DFT results

monoclinic CsCuSe$_4$ (space group P2$_1$, monoclinic) / DFT (r2SCAN) / volume 31.5 Å³/atom
orthorhombic Sr$_2$Ca$_2$Mn$_3$O$_9$ (space group Imm2, orthorhombic) / r2SCAN+U / ΔH$_f$ -2.64 eV per atom
trigonal Ni$_3$FeS$_4$ (space group P-3m1, trigonal) / DFT (r2SCAN) / maximum magnetic moment on an individual atom 3.25 μB / magnetization 0.20 T / absolute DOS spin polarization at E$_F$ 97 %
TiMoB4 (space group P6/mmm), compare: mixture / DFT-PBEsol / volume V from the PBE functional revised for solids (PBEsol) 8.46 Å³/atom / E$_f$ (PBEsol) -0.751 eV per atom
trigonal Rb$_3$Fe$_2$Cl$_9$ (space group P-3m1, trigonal) / r2SCAN+U / maximum magnetic moment on an individual atom 3.97 μB / magnetization 0.00 T / ferromagnetic stabilization energy relative to the lowest competing magnetic order -71 meV per magnetic atom
tetragonal Li$_2$Mn$_5$Al$_5$ (space group P4/mmm, tetragonal) / DFT (r2SCAN) / volume 14.4 Å³/atom
trigonal Na$_{13}$Zn$_4$As$_3$ (space group P3m1, trigonal) / DFT-PBE / magnetization M 0.00 μB per atom
ZnGeTeO6 (space group P312) / DFT (r2SCAN) / magnetization M 0.00 μB per atom
orthorhombic bismuth cobaltate (space group Pcca, orthorhombic) / DFT (r2SCAN) / maximum magnetic moment on an individual atom 2.66 μB / magnetization 0.00 T / ferromagnetic stabilization energy relative to the lowest competing magnetic order -175 meV per magnetic atom [lab value: BiCoO3 (tetragonal, P4mm): ordered moment 2.93 μB (for Co, 300 K)]
trigonal Li$_2$ScNbSn$_2$ (space group P-3m1, trigonal) / DFT (r2SCAN) / ΔH$_f$ -0.37 eV per atom
Cs2Cu2HfSe4 (space group P42/mcm) / DFT-PBE / ΔH$_f$ -0.99 eV per atom
orthorhombic NbTcO$_4$Cl$_4$ (space group Amm2, orthorhombic) / r2SCAN+rVV10 / mass density 3.18 g/cm3 / energy above the convex hull of competing phases 57 meV per atom / cohesive energy 4.59 eV per atom
hexagonal sodium zinc antimonide (space group P-6m2, hexagonal) / HSEsol / magnetization M 0.00 μB per atom
monoclinic Hg$_2$P$_2$Se$_6$ (space group C2/c, monoclinic) / HSE06+D3 / magnetization M 0.00 μB per atom
monoclinic Fe$_3$Cr$_2$F$_{15}$ (space group C2/c, monoclinic) / r2SCAN+U / ΔH$_f$ -2.80 eV per atom
tetragonal YbAl$_2$O$_4$Cl (space group P4/mmm, tetragonal) / DFT (r2SCAN) / mass density 5.17 g/cm3 / energy above the convex hull of competing phases 527 meV per atom / cohesive energy 5.42 eV per atom
tetragonal NaRh$_4$As$_2$Te (space group P4/mmm, tetragonal) / DFT (r2SCAN) / computed band-gap energy 0.00 eV
KSnAs (space group P63mc) / rev-vdW-DF2 / volume 31.6 Å³/atom [lab value: volume 31.13 Å³/atom (diffraction)]
orthorhombic Ti$_3$O$_2$F$_5$ (space group Immm, orthorhombic) / DFT (r2SCAN) / ΔH$_f$ -3.45 eV per atom
Ba2MnVO6 (space group I4/mmm) / r2SCAN+U / maximum magnetic moment on an individual atom 3.31 μB / magnetization 0.00 T / ferromagnetic stabilization energy relative to the lowest competing magnetic order -13 meV per magnetic atom
Rb2CuVS4 (space group F222) / r2SCAN+rVV10 / magnetization M 0.00 μB per atom
rhombohedral TlScSe$_2$ (space group R-3m, rhombohedral) / HSE06, on r2SCAN+rVV10's cells / ΔE$_g$ (HSE06) at 1% in-plane tensile strain 61 meV
rhombohedral Pb$_2$MgTeO$_6$ (space group R3, rhombohedral) / r2SCANh / volume 12.7 Å³/atom [lab value: Pb2MgTeO6 (Fm-3m): volume 12.72 Å³/atom (diffraction)]
monoclinic Cs$_4$KMnS$_4$ (space group C2/c, monoclinic) / DFT-PBE / magnetization M 0.00 μB per atom
tetragonal Cs$_3$YF$_6$ (space group I4/mmm, tetragonal) / DFT (r2SCAN) / volume 25.3 Å³/atom [lab value: volume 23.21 Å³/atom (diffraction)]
hexagonal SrAgSb (space group P6$_3$/mmc, hexagonal) / hybrid DFT (HSE06) / computed band-gap energy 0.47 eV
orthorhombic CsFeSnS$_3$ (space group Cmcm, orthorhombic) / r2SCAN linear response / linear-response magnon bandwidth W 84 meV / θ$_{CW}$ (linear response) -501 K / magnon velocity from linear response 43.6 km s⁻¹
tetragonal Co$_2$Pd$_8$Si (space group P4/mmm, tetragonal) / DFT (r2SCAN) / volume 14.6 Å³/atom
orthorhombic BaSrEr$_2$Se$_3$S$_2$ (space group Cmc2$_1$, orthorhombic) / DFT-PBE / volume 28.2 Å³/atom
chalcopyrite lithium selenogallate / DFT (r2SCAN) / ion-clamped dielectric constant (r²SCAN) 5.33
triclinic Li$_{10}$CrSi$_3$O$_{14}$ (space group P1, triclinic) / DFT (r2SCAN) / mass density 2.54 g/cm3 / energy above the convex hull of competing phases 6 meV per atom / cohesive energy 5.13 eV per atom
monoclinic LaBiNi$_2$O$_6$ (space group C2/m, monoclinic) / r2SCAN+rVV10 / ΔH$_f$ -1.74 eV per atom